When NiBaO2 (Cmcm) is measured, the volume is 15.58 Å³/atom (diffraction). SevenNet-0 (machine-learned potential) predicts that NiBaO₂ (P3₁21, no. 152) has a volume of 17 A^3/atom.
DFT (r2SCAN) gives orthorhombic silver aluminate a strong-absorption onset (α = 10 μm⁻¹) of 4.141 eV, an optical reflectivity at a wavelength of 589 nm of 11.39 %, a real refractive index (589 nm) of 2.012, an optical extinction coefficient at a wavelength of 589 nm of 0.103, a real refractive index (193 nm) of 2.086 and an optical extinction coefficient at a wavelength of 193 nm of 0.541.
DFT-PBEsol gives NpLi₄O₅ (I4/m, no. 87) a net magnetic moment μ of 0.1 μ_B/atom.
N12 gives MgPbSrH₆ (P3m1, no. 156) a C13 of 19.01 GPa, a C33 of 78.00 GPa, a C44 of 36.77 GPa, an isotropic Poisson ratio (VRH) of 0.146, a polycrystalline longitudinal elastic wave velocity vl of 3.928 km s⁻¹ and a speed of sound (shear waves, polycrystal) of 2.529 km s⁻¹.
PBEsol+DMFT predicts that CaCrF6 (R-3m) (on the lattice of SrCrF6) has a largest screened d-shell local moment in the paramagnetic phase of 1.961 μB and a highest instantaneous on-site magnetic moment of the d electrons of 2.204 μB.
DFT-PBEsol predicts that LuNbO₄ (lutetium niobate) (P2/c, no. 13) has a theoretical Eg of 3.3 eV.
r2SCAN+D3(BJ) predicts that C7H5FO2 (P21) has an electron effective mass m* of 3.31 mₑ.
DD-r2SCANH gives Mg₄SSe₂Te (Aem2, no. 39) a strong-absorption onset (α = 10 μm⁻¹) of 5.278 eV, an optical reflectivity at a wavelength of 589 nm of 12.55 %, a real refractive index (589 nm) of 2.098, an optical extinction coefficient at a wavelength of 589 nm of 0.000, a real refractive index (193 nm) of 3.171 and an optical extinction coefficient at a wavelength of 193 nm of 1.177.
DFT-PBEsol predicts that SiO2 (P21/c) (-1.5% biaxial strain in the (100) plane) (remark: doubtful) has a lattice parameter b of 4.957 angstrom and a c lattice constant of 17.18 angstrom.
As measured, unstrained GaInO3 (β-Ga2O3 type, C2/m) has a band gap of 3.3 eV (approximate). GW (G₀W₀@r2SCAN) predicts that hexagonal GaInO₃ (P6₃/mmc, no. 194) (strained +2.25% in shear between [112̄0] and [0001]) has a theoretical minimum vertical band gap of 3.566 eV.
DFT (r2SCAN) predicts that CuYO₃ (R3̄c, no. 167) (-0.8% isotropic strain within the (0001) plane) has an electronic DOS in a window of about ±0.2 eV centered on the Fermi energy of 0.216 states/eV per atom, a strain energy of 1.505 meV/atom and a mean in-plane stress σ∥ (positive = tensile) of -2.895 GPa.
DFT (r2SCAN) gives Pd₄Pt₂ZrHf (P4/mmm, no. 123) a length of lattice vector a of 5.626 angstrom, a c lattice constant of 4.037 angstrom, a theoretical density of 14.11 g/cc and a nearest-neighbor distance averaged over all atoms of 2.807 angstrom.
r2SCAN+D3(BJ) predicts that Au2GeSe3 (Cmc21) (+1.5% biaxial strain in the (100) plane, other dimensions held) has an orientationally averaged effective hole mass (harmonic average) of 0.784 mₑ, a strain energy of 2.215 meV/atom and a mean in-plane stress σ∥ (positive = tensile) of 1.008 GPa.
TPSSh predicts that In₃AgAs₂S₂ (P4̄m2, no. 115) has a theoretical minimum vertical band gap of 0.555 eV.
DFT-PBEsol gives Y₃Te₂Se₂ (C2/m, no. 12) an electronic DOS in a window of about ±0.2 eV centered on the Fermi energy of 0.273 states/eV per atom, an isotropic shear modulus μ (Hill approximation) of 30.01 GPa, an E_Hill of 74.65 GPa, an isotropic Poisson ratio (VRH) of 0.244, a polycrystalline longitudinal elastic wave velocity vl of 3.942 km s⁻¹ and a speed of sound (shear waves, polycrystal) of 2.294 km s⁻¹.
PET-OMat-S (machine-learned potential) predicts that FePt3 (I4/mmm) (+1.5% biaxial strain in the (001) plane) has a strain energy of 4.214 meV/atom and a mean in-plane stress σ∥ (positive = tensile) of 3.005 GPa.